compound & space group & system & theory & remark & result & measured \\
\hline
trigonal NaPtGa$_2$ & P-3m1 & - & r²SCAN+rVV10 & - & K$_0$ 55 GPa & - \\
Al2Hf5N3 & R-3m & (01-15) surface & DFT-r2SCAN & - & surface energy 1.83 J/m^2 & - \\
triclinic CuGeP$_{14}$ & P-1 & - & the study of doping limits (r²SCAN, against HSE06's band edges) & - & p-type pinning energy relative to the VBM 0.42 eV & - \\
trigonal CaAl$_2$C$_2$ & P-3m1 & - & an optimally tuned hybrid & - & calculated bandgap energy 1.65 eV & - \\
tetragonal CuZn$_2$AlS$_4$ & I-42m & - & DFT-r2SCAN & - & net magnetization 0.00 Bohr magnetons per atom & - \\
monoclinic Be$_2$Si$_3$CN$_4$ & P2$_1$ & - & a calculation of effective masses (r²SCAN on HSE06's structure, without spin-orbit coupling) & - & energy separation between the CBM and the opposite-spin conduction band edge 0.00 eV; energy of the next band above the CBM at the same k-point, relative to the CBM 0.14 eV; smallest separation ΔE$_{min}$ to the next band for near-edge hole states 0.10 eV; lowest hole effective mass in any crystal direction 0.53 m₀; effective hole mass m$_h$* along the direction of largest mass 7.63 m₀; abs(E$_v$↑ − E$_v$↓) 0.00 eV & - \\
rhombohedral Bi$_3$SbTe$_6$ & R-3m & - & r²SCAN+D4 & - & ρ 7.21 g/cc; E$_{compound}$ − E$_{competing}$ phases -2 meV atom⁻¹ & - \\
triclinic GaNb$_2$O$_5$ & P-1 & - & DFT-r2SCAN & the magnetic order is undecided & largest atomic magnetic moment 0.28 μ_B; magnetic polarization J 0.09 T; spin polarization ratio at the Fermi energy (absolute value) 61 %; ferromagnetic stabilization energy relative to the lowest competing magnetic order 1.7 meV per magnetic atom & - \\
orthorhombic YNiSi & Pnma & - & DFT-r2SCAN & - & G-modulus 66 GPa; elastic modulus (E) 167 GPa & - \\
rhombohedral TlFe(BO$_3$)$_2$ & R-3 & - & r²SCAN+U & - & K$_0$ 166 GPa & - \\
CsPd4Ga3 & P4/mmm & - & r²SCAN+rVV10 & - & net magnetization 0.00 Bohr magnetons per atom & - \\
RuTaO4 & C2/m & no spin & DFT-r2SCAN & - & calculated bandgap energy 0.00 eV & - \\
rhombohedral Ir$_4$Cu$_2$Ga$_9$ & R3 & He$_\text{i}$ & DFT-r2SCAN & in a cell of 15 atoms & binding energy of a single interstitial He atom -1.02 eV; ΔV$_{rel}$(He_i) 3.6 Å^3 & - \\
orthorhombic BeAl$_2$SnAs$_4$ & Pmn2$_1$ & - & r²SCAN+rVV10 & - & ρ 4.47 g/cc; E$_{compound}$ − E$_{competing}$ phases 13 meV atom⁻¹; E$_{coh}$ 3.80 eV atom⁻¹ & - \\
orthorhombic Cu$_{12}$Sb$_3$AsS$_{16}$ & Amm2 & v$_\text{Cu}^{0}$, Cu-rich growth conditions & DFT-r2SCAN & - & energy of formation 0.58 eV & - \\
monoclinic WAs$_2$O$_7$ & C2 & - & r²SCAN+U & - & ρ 5.05 g/cc; E$_{compound}$ − E$_{competing}$ phases 71 meV atom⁻¹ & - \\
tetragonal Nb$_5$P$_4$ & I4/m & - & DFT-r2SCAN & - & cell volume per atom 17.9 Å3/atom & - \\
tetragonal MgAl$_2$Te$_4$ & I-4 & - & r²SCAN+rVV10 & - & cell volume per atom 32.2 Å3/atom & - \\
rhombohedral BaCaNI & R3m & - & DD-r²SCANH with spin-orbit coupling & - & calculated bandgap energy 3.14 eV & - \\
orthorhombic SrB$_2$O$_4$ & Pbcn & - & DFT-r2SCAN & - & cell volume per atom 12.3 Å3/atom & volume 12.26 Å³/atom (293 K, diffraction) \\
triclinic Zn$_3$(BO$_3$)$_2$ & P-1 & - & r²SCAN+rVV10 & - & cell volume per atom 11.1 Å3/atom & Zn3(BO3)2 (Cc): volume 11.16 Å³/atom (diffraction) \\
cubic BaPdGe & P2$_1$3 & - & DFT-r2SCAN & - & G-modulus 21 GPa; elastic modulus (E) 58 GPa & - \\
hexagonal MnFeGe(10-11) & P-62m & - & DFT-r2SCAN & - & surface energy 1.40 J/m^2 & - \\
CaLaPd6B & F-43m & (111) surface & DFT-r2SCAN & - & surface energy 1.17 J/m^2 & - \\